Computed values

cuprite (Cu2O)
functional: r2SCAN+rVV10
formation energy: -0.49 eV per atom
observed: formation enthalpy -168.6 kJ/mol (cubic)

Ga-doped GeSi (50% Si, [Ga] = 10^19.9 cm⁻³) grown at 900 °C
functional: VASP (PBEsol)
remark: in holes, at the solubility limit
log10 of the doping limit in cm⁻³: 20.68

Hf2Sb (I4/mmm)
functional: r2SCAN+rVV10
volume: 21.4 A^3/atom

F4Lu2S (P4/mbm)
functional: r2SCAN
density: 6.42 g/cm³
cohesive energy per atom: 6.02 eV per atom

Al2I2Sb2Zn (P-4m2)
functional: r2SCAN+D4
formation energy: -0.33 eV per atom

Cu Σ5(310) with Y
functional: PBE
grain boundary energy: -0.803 J/m^2
solute segregation energy ΔE_seg: -2.18 eV per solute
segregation energy of the least strongly bound solute atom: -2.18 eV
grain boundary expansion: 1.34 Å

GaP doped with Be to 1×10¹³ cm⁻³ at a strain of +0.6%
functional: VASP (PBEsol)
remark: the next with an even envelope
ΔE to the next level: 31.3 meV

P4Ti (C2/c)
functional: r2SCAN
formation energy: -0.48 eV per atom

LaN2Th (R-3m)
functional: PBE
density: 9.21 g/cm³
signed distance to the hull of all other phases (positive above): -60 meV per atom
cohesive energy per atom: 6.74 eV per atom
N(EF): 0.35 per eV per atom

NiCuAl2 (Fm-3m)
functional: the learned potential PET-OMATPES, at its own relaxed structure and not DFT's
V0 (MLIP-relaxed structure): 12.23 A^3/atom
formation energy from a machine learning potential at its own optimized geometries: -0.458 eV per atom
formation energy with respect to competing phases, with relaxations and energies from the same ML interatomic potential: 20 meV per atom

Cu2WTe4 (I-42m)
functional: r2SCAN
density: 6.65 g/cm³
signed distance to the hull of all other phases (positive above): 5 meV per atom
cohesive energy per atom: 3.64 eV per atom

LaRuSi (P4/nmm)
functional: r2SCAN
magnetic moment: 0.00 μB/atom

F–Sr pair in polar HfO2 with F on a 3-fold site for Δμ(O) = −2 eV
functional: VASP (PBEsol, Makov-Payne)
remark: Fermi level 2 eV below the conduction edge
formation energy of the defect: -0.325 eV

Ca2Na2O10Ta3 (I4/mmm)
functional: r2SCAN
formation energy: -2.97 eV per atom

Si: silicon with 1 C, 1 O and 2 Si added, structure af7629
functional: our DFT code (PBEsol)
E − E_initial: -0.72 eV

NaSrPd4 (Cmmm)
functional: r2SCAN
volume: 20.3 A^3/atom

orthorhombic GeS (100) (Pnma)
functional: band alignment in G0W0 (on r2SCAN's bands)
G0W0 ionization potential: 5.57 eV
EA (G0W0, most stable surface): 3.71 eV
observed: GeS (Pnma): electron affinity 4.11 eV (photoemission ionisation energy minus band gap); GeS (orthorhombic (GeS-type, Pnma)): ionisation energy 5.7 eV (photoemission)

H|Si1Ge3|Br at +0.25% strain with 12.5×10¹² holes per cm²
functional: VASP (PBE, rigid bands)
bandgap Stark shift: -113 meV

Pt7TeO16 (C2/m)
functional: r2SCAN
magnetic moment: 0.00 μB/atom

BeTe (F-43m)
functional: r2SCAN
ε_elec from r2SCAN: 6.90
observed: electronic permittivity 7 (zinc blende, 298 K, infrared reflection)

Pt3Th7 (0001) (P63mc)
functional: r2SCAN+rVV10
surface formation energy: 1.53 J/m^2

scheelite-type KTcO4 (I41/a)
functional: r2SCAN
magnetic moment: 0.00 μB/atom

Fe2LuSi2 (001) (I4/mmm)
functional: RPBE
remark: on (001), nearest to Lu and Si
Ea(NH3(g) dissociative adsorption, RPBE): 0.02 eV
RPBE energy barrier for NH3 dissociation from the molecularly adsorbed state: 0.75 eV
NH3 dissociation TS energy (RPBE): 0.02 eV
dissociative chemisorption energy of NH3 with fragments on neighbouring sites at the RPBE level: -0.66 eV

ZrN on 1.8 nm HfO2 and 0.7 nm SiO2, cap plane with 1 Ti, oxygen plane with 3 vacant, contact plane with 4 vacant
functional: VASP (PBE)
gate-source threshold voltage: 0.0218 V
decimal logarithm of the gate-oxide leakage current density: -2.69 A/cm²
number of channel carriers per unit area: 10.7 10¹²/cm²
effective workfunction: 4.23 eV